Computed values

We ran HSE06 hybrid DFT on ZrTiNSe (P-6m2) (remark: doubtful: it includes the strain energy of another functional's geometry) and found that its formation energy is -1.52 eV atom⁻¹.
We ran SOGGA11 on HfMoSi$_2$C$_4$ (P3m1, trigonal) and found that its lowest ω$_{opt}$(Γ) (< 0 if imaginary) is 36.33 cm^-1.
We ran DFT-LDA on SiS$_2$ (P3$_2$21, trigonal) (at a pressure of 4.5 GPa) and found that its V/N is 18.4 Å^3/atom. In the lab, SiS2 (I-42d) at ambient pressure shows a volume of 21.34 Å³/atom (diffraction).
We ran r2SCAN meta-GGA on CaMg$_2$P$_2$ (P-3m1, trigonal) (remark: without LO-TO splitting) and found that its highest phonon wavenumber at q = 0 (without LO–TO splitting) is 330 cm^-1.
When ZrPdGe (F-43m, cubic) (at the lattice parameters of ZrPdSn) is calculated with GGA-PBEsol, the computed VBM–CBM gap is 0.58 eV.
We ran DFT-LDA on CaMg5As4 (P-3m1) (-4.5% biaxial strain in the (10-10) plane) and found that its strain energy is 30.99 meV per atom and its average in-plane stress (tensile positive) is -5.472 GPa.
We ran DFT-LDA on AlInSbBi (Pmm2) and found that its formation energy is 0.00 eV atom⁻¹.
When Mo (Im-3m, cubic) is calculated with OFR2, the computed VBM–CBM gap is 0.00 eV. As measured, Mo (Im-3m) has a band gap of 0 eV (a metal, no gap).
When CdHg$_2$ZnTe$_4$ (Amm2, orthorhombic) is calculated with Stillinger-Weber (force field), the bulk modulus K is 45 GPa.
We ran GGA-PBEsol on ordered Sc$_{0.5}$In$_{0.5}$N (P-4m2, tetragonal) (uniaxial strain ∥ [001]: -0.75%) and found that its strain energy is 0.190 meV per atom and its uniaxial stress (tension positive) is -0.489 GPa.
When Au$_2$WS$_4$ (I-42m, tetragonal) is calculated with rVV10, the lowest ω$_{opt}$(Γ) (< 0 if imaginary) is 28.49 cm^-1.
We ran vdW-DF3-opt2 on HfSnO4 (C2/m) and found that its computed VBM–CBM gap is 2.78 eV.
When ordered Sc$_{0.5}$Al$_{0.5}$N (C2/m, monoclinic) is calculated with r2SCAN meta-GGA (remark: without LO-TO splitting), the highest phonon wavenumber at q = 0 (without LO–TO splitting) is 721 cm^-1.
When Hg$_2$GeTe$_4$ (I-42m, tetragonal) is calculated with HSE06 hybrid DFT, the V/N is 35.2 Å^3/atom.
We ran r2SCAN meta-GGA on ordered TaSi$_{0.5}$Ge$_{1.5}$ (C2, monoclinic) and found that its mass density is 10.64 g/cc, its average distance from each atom to its closest neighbor is 2.586 Å, its unit-cell parameter a is 4.914 Å, its unit-cell edge length b is 8.828 Å, its length of lattice vector c is 5.013 Å and its β (conventional cell) is 119.3 deg.
We ran DFT-LDA on Sn8PbSi (I-4) and found that its density of states within about 0.2 eV of the Fermi energy is 0.026 states/eV per atom, its G$_{VRH}$ is 28.71 GPa, its polycrystalline Young's modulus (Hill) is 71.69 GPa, its elastic tensor component C$_{11}$ is 80.52 GPa, its elastic tensor component C$_{12}$ is 28.41 GPa and its elastic tensor component C$_{13}$ is 33.67 GPa.
We ran MACE-MPA-0 (machine-learned potential) on PdNiCuAl (I-4m2) and found that its formation energy is -0.46 eV atom⁻¹.
We ran MACE-MPA-0 (machine-learned potential) on Cd$_5$ZnS$_3$Se$_3$ (R3, rhombohedral) (remark: without LO-TO splitting) and found that its highest phonon wavenumber at q = 0 (without LO–TO splitting) is 249 cm^-1.
When CsN$_3$ (P4/mmm, tetragonal) is calculated with HSE06 hybrid DFT, the V/N is 23.4 Å^3/atom.
When CdHgSSe (R3m) is calculated with MACE-MPA-0 (machine-learned potential), the elastic tensor component C$_{44}$ is 11.59 GPa, the Voigt-Reuss-Hill Poisson ratio ν$_{VRH}$ is 0.358, the speed of sound (longitudinal, polycrystalline) is 3.151 km/s, the polycrystalline shear wave velocity is 1.482 km/s and the Debye temperature from elastic constants is 162.3 K.
We ran evGW0@PBEsol on Ba$_2$CaSeO$_6$ (Fm-3m, cubic) and found that its computed minimum direct energy gap is 5.110 eV.
When AgLiMgO$_2$ (C2/m, monoclinic) (at the lattice parameters of KLiMgO$_2$) is calculated with HSE06 hybrid DFT, the average distance from each atom to its closest neighbor is 2.012 Å and the Ag-site bond length averaged over the 18 nearest neighbours is 3.172 Å.
We ran GGA-PBEsol on Ti$_3$RuAg$_4$ (P4/mmm, tetragonal) and found that its total magnetic moment per atom is 0.06 μB per atom.
When Pt$_3$In (P6$_3$/mmc, hexagonal) is calculated with GGA-PBEsol, the density of states within about 0.2 eV of the Fermi energy is 0.829 states/eV per atom and the energy relative to the Pm-3m phase is 48.92 meV per atom.